ordered Cs₀.₅Rb₀.₅Br₃ (P2₁/m) by r2SCAN => calculated band gap 2.47 eV
AlIBr₄ (C2) by HSE06 => calculated band gap 2.61 eV
KTl2ScCl6 (Fm-3m) by r2SCAN => calculated band gap 4.37 eV
ZnRe₂O₈ (zinc rhenium oxide) (P3̄m1) by HSE06 => calculated band gap 5.67 eV
BaFe₂As₂ (barium iron arsenide) (I4/mmm) by HSE06 => calculated band gap 0.34 eV [observed: BaFe2As2 (phase not stated): band gap 0 eV (a metal, no gap)]
CaCuGa3 (I4mm) by r2SCAN => calculated band gap 0.00 eV
ScVN₂ (scandium vanadium nitride) (P6₃/mmc) by HSE06 => calculated band gap 0.56 eV
Li₂GeO₃ (Cmc2₁) by HSE06 => calculated band gap 5.67 eV [observed: optical gap 6.0 eV]
Zn₄Se₂I₃Br (Pmm2) by HSE06+D3 => calculated band gap 2.97 eV
LuMg₄O₄N (I4/mmm) by HSE06 => calculated band gap 1.88 eV
Li8BaCd (R-3m) by r2SCAN => calculated band gap 0.00 eV
SrPbO₂ (strontium lead oxide) (R3̄m) by HSE06 => calculated band gap 2.52 eV
ZrS3 (P21/m) by r2SCAN => calculated band gap 1.49 eV [observed: optical gap 2.17 eV (monoclinic, single crystal, optical transmission)]
SrMgSn2O6 (P-31m) by HSE06 => calculated band gap 4.88 eV
ZnGeO₃ (R3̄c) by HSE06 => calculated band gap 3.83 eV
Li3Zn3Si (P-3m1) by r2SCAN+rVV10 => calculated band gap 0.00 eV
La4O4Se3 (Amm2) by an optimally tuned hybrid with spin-orbit coupling => calculated band gap 2.54 eV [observed: band gap 1.89 eV (diffuse reflectance)]
Ra₂SrI₆ (radium strontium iodide) (P3̄m1) by HSE06 => calculated band gap 4.40 eV
YVGe₃ (yttrium vanadium germanide) (P6₃/mmc) by PBE => calculated band gap 0.00 eV
PbHBr (P4/nmm) by HSE06 => calculated band gap 1.95 eV
InSnBr₃ (indium tin bromide) (Cmcm) by HSE06 => calculated band gap 2.23 eV
LaPS (Pnma) by HSE06 => calculated band gap 0.74 eV
antiperovskite Rb₃AuO (Pm3̄m) by HSE06 => calculated band gap 1.06 eV
cinnabar-type HgO (P3121) by HSE06 => calculated band gap 2.62 eV [observed: HgO (Pnma): band gap 2.19 eV (powder, photoconductivity)]